Calculated properties

With r2SCAN, we obtain for BaCo12B6 (barium cobalt boride) (space group R-3m) a calculated bandgap of 0.00 eV. With PBE, we obtain for the Er-Rh-Zn compound ErRhZn (space group Pnma) a density of 9.97 g/cm^3, a formation energy with respect to competing phases of -78 meV/atom and a Fermi-level density of states of 0.46 per eV per atom. Calculations on CsTiI3 (cesium titanium iodide) (space group P63/mmc) (bands: r2scan) with r2SCAN yield a frontier d-band width W of 3.09 eV, a magnitude of the largest tight-binding hopping matrix element of the frontier d bands of 0.518 eV and a spread of the on-site energies of the frontier d orbitals of 1.26 eV. Calculations on Ga2ZrI6 (space group R-3) with HSE06 yield a calculated bandgap of 1.69 eV. Calculations on BrCuHgSe (space group Pmma) with r2SCAN+D4 yield a magnetic moment of 0.00 μ_B/atom. With r2SCAN, we obtain for ScPtAs (scandium platinum arsenide) (space group F-43m) a density of 9.08 g/cm^3, a formation energy with respect to competing phases of 16 meV/atom, a crystal binding energy relative to isolated atoms of 5.45 eV atom⁻¹ and a Fermi-level density of states of 0.00 per eV per atom. With r2SCAN, we obtain for NaCuFe2S4 (space group Cm) a ΔEf of -0.68 eV atom⁻¹. With r2SCAN+U, we obtain for KFe3TiO7 (potassium iron titanium oxide) (space group P312) a density of 3.81 g/cm^3 and a formation energy with respect to competing phases of 9 meV/atom. With PBE, we obtain for the Hf-Ir-Au compound HfIrAu (space group F-43m) a density of 15.05 g/cm^3, a formation energy with respect to competing phases of 386 meV/atom, a crystal binding energy relative to isolated atoms of 5.91 eV atom⁻¹ and a Fermi-level density of states of 0.36 per eV per atom. With PBEsol+DMFT at 300 K with a fixed double counting, paramagnetic, we obtain for Fe3Cr8S16 (iron chromium sulfide) (space group P-4m2) (double counting: fixed, kelvin: 300) a paramagnetic DMFT band gap of 0.0 eV, a largest screened local moment along one axis from paramagnetic DMFT of 3.1 Bohr magnetons and a highest DMFT-calculated instantaneous local moment along the quantization axis of 3.26 Bohr magnetons. With r2SCAN, we obtain for HgRb2S4Si (space group I-42m) a V/N of 26.7 Å³/atom. Calculations on the Sr-Ir-Be compound SrIr2Be2 (space group I4/mmm) with PBE yield a V/N of 16.2 Å³/atom. Calculations on MnCrS2 (manganese chromium sulfide) (space group Pmc21) with r2SCAN+rVV10 yield a V/N of 20.2 Å³/atom. Calculations on CsLiZn2Se3 (cesium lithium zinc selenide) (space group P2221) with r2SCAN yield a magnetic moment of 0.00 μ_B/atom. With r2SCAN+U, we obtain for Mg4FeO5 (magnesium iron oxide) (space group P-1) a V/N of 9.5 Å³/atom. With r2SCAN, we obtain for NaSrSb (space group P-62m) a modulus of rigidity of 24 GPa and a modulus of elasticity of 57 GPa. With PBE, we obtain for RbPbI3 (rubidium lead iodide) (space group Pnma) a density of 4.85 g/cm^3, a formation energy with respect to competing phases of -4 meV/atom and a crystal binding energy relative to isolated atoms of 2.55 eV atom⁻¹. With r2SCAN+rVV10, we obtain for Na2Si3O7·H2O (space group P21/c) a calculated direct band gap of 5.26 eV. Calculations on PbCu2O4 (space group I41/a) with r2SCAN yield a maximum local magnetic moment of 0.57 Bohr magnetons, a μ_0M_s of 0.00 T and a magnetic energy difference ΔE = E_other − EFM (lowest-energy other order) of -9 meV per magnetic atom. With r2SCAN, we obtain for BaRe2Si2 (barium rhenium silicide) (space group I4/mmm) a ΔEf of -0.17 eV atom⁻¹. Calculations on CaCo3Ni2 (space group P6/mmm) with r2SCAN yield a magnetic moment of 1.04 μ_B/atom. With r2SCAN, we obtain for the La-Ni compound LaNi3 (space group R-3m) (remark: the magnetic order is undecided) a maximum local magnetic moment of 0.19 Bohr magnetons, a μ_0M_s of 0.06 T, an abs(P(EF)) of 54 % and a magnetic energy difference ΔE = E_other − EFM (lowest-energy other order) of 0.0 meV per magnetic atom. With r2SCAN, we obtain for tetragonal perovskite NaO3Ta a ΔEf of -2.89 eV atom⁻¹. Experimentally, NaO3Ta (orthorhombic perovskite, Pnma) has a formation enthalpy of -1378 kJ/mol, or -2.856 eV/atom (powder, 298 K, oxide melt solution calorimetry with thermochemical cycle). Calculations on B2BaSe6 (space group Cmce) with r2SCAN yield a V/N of 25.7 Å³/atom. Experiment gives it a volume of 24.85 Å³/atom (diffraction). With HSE06, we obtain for the Ba-Mg-Zn-Bi compound BaMgZnBi2 (space group P2/m) a calculated direct band gap of 0.37 eV. With r2SCAN, we obtain for CsRbNiAs2 (cesium rubidium nickel arsenide) (space group Cmcm) a V/N of 30.2 Å³/atom. With r2SCAN, we obtain for Co2FeS4 (cobalt iron sulfide) (space group Imma) a density of 4.51 g/cm^3, a formation energy with respect to competing phases of 58 meV/atom, a crystal binding energy relative to isolated atoms of 4.19 eV atom⁻¹ and a Fermi-level density of states of 0.33 per eV per atom. Calculations on LiCr2F6 (lithium chromium fluoride) (space group Pc) with r2SCAN yield a magnetic moment of 0.78 μ_B/atom. Calculations on PdCr2Se4 (palladium chromium selenide) (space group Fd-3m) with r2SCAN yield a ΔEf of -0.64 eV atom⁻¹. Calculations on Cs3Bi2Br9 (cesium bismuth bromide) (space group Cm) with HSE06 yield a calculated bandgap of 3.48 eV. As measured, Cs3Bi2Br9 (trigonal layered perovskite derivative, P-3m1) has an optical gap of 2.6 eV (powder, UV-vis diffuse reflectance). With r2SCAN+rVV10, we obtain for CaNi2GaO6 (space group C2) (remark: the magnetic order is undecided) a maximum local magnetic moment of 0.79 Bohr magnetons, a μ_0M_s of 0.10 T and a magnetic energy difference ΔE = E_other − EFM (lowest-energy other order) of 0.0 meV per magnetic atom. Calculations on MnHfN2 (manganese hafnium nitride) (space group I41/amd) with r2SCAN yield a magnetic moment of 1.12 μ_B/atom.